DFT results

| Crystal | Symmetry | Case | Theory | Result | observed |
|---|---|---|---|---|---|
| Nb3Au | Pm-3n | +3% biaxial strain in the (111) plane | HSE06 | volume 18.0 Å³/atom | unstrained Nb3Au (Pm-3n): volume 17.56 Å³/atom (diffraction) |
| CsCl-type RhIn | Pm-3m | - | PBEsol+DMFT | largest lasting moment of a d shell in the paramagnet 0.093 μB; largest instantaneous moment of a d shell 1.142 μB; mass enhancement of the quasiparticles 1.140 | - |